First-principles data

GGA-PBE predicts that the (100) surface of Hf2Ni2Al (space group P4/mbm) (7.0 Å film) has a surface energy of 2.14 J/m2.

GGA-PBEsol predicts that L21 AlRu2Ta has a volume of 14.3 Å³/atom.

PBE+D3(BJ) gives HfS4Sn (space group P2/m) (in-plane biaxial strain of +1.5%, (100) orientation ({0001} in the parent hexagonal cell)) a lattice constant a of 5.723 Å, a lattice constant b of 3.679 Å and a lattice constant c of 6.453 Å.

As measured, GaN (P63mc) has a longitudinal speed of sound of 7.8 km/s (from the single-crystal elastic constants) and a transverse speed of sound of 4.44 km/s (from the single-crystal elastic constants). As measured, GaN (wurtzite, P63mc) has a Debye temperature of 600 K. r²SCAN predicts that zinc-blende GaN (space group F-43m) has a longitudinal speed of sound in a polycrystal of 7.534 km/s, a transverse speed of sound in a polycrystal of 4.294 km/s and an elastic Debye temperature of 631.7 K.

In experiments on undoped HfO2 (monoclinic, P21/c), the band gap is 5.7 eV. HSE06@PBE gives a neutral oxygen-site vacancy (3-fold site) in monoclinic hafnia (24-site supercell) a computed widest gap near the Fermi level of 3.574 eV and a computed gap between filled and empty levels of 1.910 eV.

GGA-PBEsol predicts that BiGe2SbTe5 (space group Cm) (remark: doubtful: the cell and its end members may not have kept one structure) has an energy of mixing from Ge2Sb2Te5 and Ge2Bi2Te5 in the Cm structure of 0.789 meV/atom.

GGA-PBEsol gives the (110) surface of PdPtS2 (space group Pmm2) (9.0 Å film) a surface energy of 0.84 J/m2.

GGA-PBEsol predicts that the (001) facet of HfN3Zr2 (space group Immm) (t_film = 19.3 Å) has a surface energy of 2.83 J/m2.

GGA-PBEsol gives the (001) facet of manganese(II) sulfide (space group Fm-3m) (t_film = 7.4 Å) (remark: not the ground state; doubtful: the reference from which the result counts may be unsound) a surface energy of 0.50 J/m2.

PET-OMat-S (machine-learned potential) gives ordered Ba0.5Sr0.5C2N2S2 (space group C2) a volume of 21.5 Å³/atom.

When SiO2 (P3221) is measured, the volume is 12.57 Å³/atom (diffraction). non-SCC DFTB (tight binding) predicts that silicon dioxide (space group Pna21) has a volume of 13.9 Å³/atom.

GGA-PBEsol gives pyrochlore Lu2Zr2O7 (space group Fd-3m) a highest zone-centre vibration of the computed cell of 774.5 cm⁻¹.